orthorhombic SnS (Pnma, orthorhombic) (geometry: r2SCAN-rVV10) was studied in AFQMC, where its cohesive energy equals 3.77 eV per atom. Experimentally, it has a cohesive energy of 682 kJ/mol, or 3.53 eV per atom (heats of formation).
perovskite EuTiO<sub>3</sub> (Pm-3m, cubic) was studied in r²SCAN (remark: in its own antiferromagnetic order), where its magnetic moment equals 0.0 μB/atom. Measurements on EuTiO3 (perovskite, slightly tetragonal at low temperature, I4/mcm) find a saturation moment per atom of 1.346 μB (powder, SQUID magnetometry).